Computed values

O3-NaTiO2 | PBEsol | compression modulus: 134 GPa
TiWCuAl (space group F-43m, #216) | PET-MAD-S 1.6 (machine-learned potential) | compression modulus: 154 GPa
HfWVC3 (space group P3m1, #156) | PET-OMAD-S (machine-learned potential) | compression modulus: 289 GPa
dolomite-type CaB2SnO6 | PBEsol | compression modulus: 124 GPa
NbWMo2 (space group Fm-3m, #225) | r2SCAN | compression modulus: 261 GPa
rocksalt scandium monoselenide (space group Fm-3m, #225) | PBEsol | compression modulus: 92 GPa
B1 strontium selenide | PBEsol | compression modulus: 45 GPa; vs measured: bulk modulus 45 GPa (powder, high-pressure X-ray diffraction)
tetragonal rutile stannic oxide | PBEsol | compression modulus: 190 GPa; vs measured: bulk modulus 212.3 GPa (single crystal, 298 K, ultrasonic pulse superposition)
AlBN2 (space group P3m1, #156), -0.75% uniaxial strain along [1-100] | PBEsol | compression modulus: 256 GPa
LiPtGa2 (space group Fm-3m, #225) | PBEsol | compression modulus: 119 GPa
AlB2N2P (space group I-4m2, #119), +1.2% biaxial strain in the (001) plane | PBEsol | compression modulus: 204 GPa
HfZrC2 (space group P4/mmm) | PBEsol | compression modulus: 246 GPa
rocksalt cesium chloride (space group Fm-3m, #225) | PBE | compression modulus: 14 GPa; vs measured: CsCl (Pm-3m): bulk modulus 18 GPa (static compression)
NbPd2 (space group Immm) | PET-OMAD-S (machine-learned potential) | compression modulus: 203 GPa
Sc2AlC2 (space group I4/mmm) | PBEsol | compression modulus: 137 GPa
Li3AuO (space group Pm-3m, #221) | PBEsol | compression modulus: 57 GPa
B2 BePd (space group Pm-3m) | PBE | compression modulus: 176 GPa
ordered Hg0.5Zn0.5Se (space group R3m, #160) | PBEsol | compression modulus: 56 GPa
RuPtAgAl (space group F-43m, #216) | PBEsol | compression modulus: 206 GPa
Pt5InP (space group P4/mmm) | PET-OMAD-S (machine-learned potential) | compression modulus: 219 GPa
WNbCSi (space group P3m1, #156) | PET-MAD-S 1.6 (machine-learned potential) | compression modulus: 241 GPa
AgAl3 (space group P-6m2) | PBEsol | compression modulus: 92 GPa
ZnO (space group F-43m), +1.2% uniaxial strain along [110] | PBEsol | compression modulus: 145 GPa; vs measured: unstrained ZnO (wurtzite, P63mc): bulk modulus 143 GPa
PbAs2O6 (space group P-31m, #162) | PBEsol | compression modulus: 124 GPa